Q: What does Stillinger-Weber (force field) give for ordered Cd0.2Zn0.8S (I-4m2)?
A: The second-order elastic constant C44 is 25.27 GPa.

Task: estimate the PBE+D3 result for a 2D form of Sb2Se2Te.
Answer: EA 4.8 eV

Q: What does GGA-PBEsol give for WTiO4 (I-4m2)?
A: The density of electronic states g(E) within roughly 0.2 eV on either side of the Fermi level is 0.331 states/eV per atom.

Q: What does PET-MAD-S 1.6 (machine-learned potential) give for neutral Si_{Pt} (site 1 of 4) in ordered Zr0.75Ti0.25PtSi (Pm) (24-atom simulation cell, with respect to the elemental phases)?
A: The ΔE_f is 1.9 eV.

Q: What does r²SCAN give for the (010) surface of FeB-type YNi (Pnma) (6.1 Å film) (remark: doubtful: it includes the strain energy of another functional's geometry)?
A: The surface energy γ is 1.4 J/m².

Task: estimate the GGA-PBE result for L12 Ag3Au.
Answer: volume 18 Å³ per atom

Q: What does HSE06@PBE give for neutral H_{i} in Y2O3 (R-3c) (30-atom supercell)?
A: The theoretical energy separation between the highest filled and lowest empty states is 2.607 eV, the total spin magnetic moment of the cell is 1 Bohr magnetons and the maximum local spin moment is 0.169 Bohr magnetons.

Task: estimate the PET-MAD-S 1.6 (machine-learned potential) result for ordered Ta0.25Nb0.75P (C2).
Answer: formation enthalpy -1.1 eV per atom

Task: estimate the GGA-PBE result for neutral I_{i} in La2Al2I (P63/mmc) (40-atom supercell).
Answer: density of electronic states g(E) within roughly 0.4 eV on either side of the Fermi level 0.530 states/eV per atom

Task: estimate the GGA-PBEsol result for a neutral Te vacancy in Pb4S2SeTe (P-1) (32-atom cell, from the pure elements) (remark: doubtful).
Answer: ΔE_f 1.7 eV

Q: What does GGA-PBE give for In_{Pt} in a sheet of PtTe2 (25% In-doped)?
A: The geometric thickness (center to center of the outermost atoms) is 3.015 angstrom, the mean dopant–neighbour distance over the 6 closest atoms is 2.945 angstrom and the relative variation of the area per atom is 1.561 %.

Q: What does GGA-PBEsol give for a neutral H interstitial in B20 NiSi (P213) (32-atom cell)?
A: The density of electronic states g(E) within roughly 0.4 eV on either side of the Fermi level is 0.369 states/eV per atom.

Q: What does RPBE give for neutral V_{N} (next to 4 Al) in GaAlNP (P3m1) (-1% biaxial strain in the (0001) plane of the ordered structure, 32-atom supercell, referenced to the pure elements) (remark: doubtful: it includes the strain energy of another functional's geometry)?
A: The ΔE_f is 4.0 eV.

Q: What does GGA-PBE give for YTaO4 (C2/m)?
A: The formation enthalpy is -3.2 eV per atom.
Experimentally, YTaO4 (M' monoclinic, P2/c) has a formation enthalpy of -3.571 eV/atom (powder, 298 K, oxide melt solution calorimetry with literature oxide enthalpies).

Task: estimate the GGA-PBE result for SnGe2SeTe2 (P3m1).
Answer: formation enthalpy -0.2 eV per atom

Task: estimate the PBE+D3(BJ) result for neutral V_{Si} in ordered Sn0.5Si0.5O2 (P-421m) (24-atom simulation cell, with respect to the elemental phases) (remark: doubtful: it includes the strain energy of another functional's geometry).
Answer: ΔE_f 13.0 eV

Q: What does PET-OMat-S (machine-learned potential) give for RuNiGe2 (P21) (remark: without LO-TO splitting)?
A: The top zone-centre optical mode is 279 cm^-1.

Task: estimate the r2SCAN0 result for ordered PbZr0.5Ti0.5O3 (R3m).
Answer: theoretical energy gap 5.1 eV

Q: What does GGA-PBEsol give for Na3Li2ReO6 (C2)?
A: The formation enthalpy is -1.8 eV per atom.

Task: estimate the GGA-PBEsol result for ordered Mg0.6Zn0.4O (C2/m).
Answer: Debye temperature from elastic constants 689.0 K

Q: What does GGA-PBE give for ZrSnO4 (P21/c)?
A: The volume is 12 Å³ per atom.

Task: estimate the r²SCAN result for HfGeSnSiO8 (I-4m2).
Answer: volumetric mass density 6.540 g/cm3, mean nearest-neighbor separation 1.772 angstrom, cell parameter a 6.341 angstrom, length of lattice vector c 6.643 angstrom, avg. distance from Si to its 4 NNs 1.624 angstrom and avg. distance from Sn to its 4 NNs 1.945 angstrom

Task: estimate the HSE06@PBE result for corundum-type Ga2O3(0001) (4.5 Å thin film).
Answer: EA 3.3 eV
In the lab, Ga2O3 (C2/m) shows an electron affinity of 4 eV (approximate).

Q: What does SevenNet-l3i5 (machine-learned potential) give for TiCrFe2S4 (P2/m) (remark: doubtful: it relaxed to a cell whose proportions differ from the given one's by over 8%)?
A: The energy of mixing ΔE_mix (reference states: TiFeS2 and CrFeS2, both in space group P-3m1) is 9.590 meV/atom.

Task: estimate the DFT-LDA result for trirutile-type MgTa2O6(001) (18.4 Å thin film).
Answer: IP 7.8 eV

Task: estimate the PW91 result for CsCl-type RuSi (Pm-3m) (remark: doubtful: it includes the strain energy of another functional's geometry).
Answer: formation enthalpy -0.6 eV per atom
Experimentally, RuSi (phase not stated) has a formation enthalpy of -84.5 kJ/mol (298 K).

Task: estimate the r2SCAN+SOC result for In(111) (Im-3m) (6.6 Å thin film).
Answer: vacuum work function 4.0 eV
Experiment gives In (I4/mmm) a work function of 4.12 eV.

Task: estimate the HSE06@PBE result for HfGeO4(100) (Cmmm) (6.5 Å thin film).
Answer: theoretical minimum direct band gap 3.428 eV

Q: What does GGA-PBEsol give for a neutral O interstitial in HfTi2VO8 (P2/m) (24-atom cell, from the pure elements)?
A: The ΔE_f is 1.3 eV.

Task: estimate the r²SCAN result for La substituting for Hf in HfSnS4 (P2/m) (under +1.5% of biaxial strain in the (100) plane ({0001} on the underlying hexagonal axes), 1 in 4) (remark: doubtful: it includes the strain energy of another functional's geometry).
Answer: substitution energy 1.2 eV

Task: estimate the PBE+D3(BJ) result for a 2D form of AgAlCl4 (C2/m) (N = 4 layers).
Answer: EA 3.5 eV

Q: What does MEAM (force field) give for MnFe6 (C2/m) (remark: without LO-TO splitting)?
A: The top zone-centre optical mode is 284 cm^-1.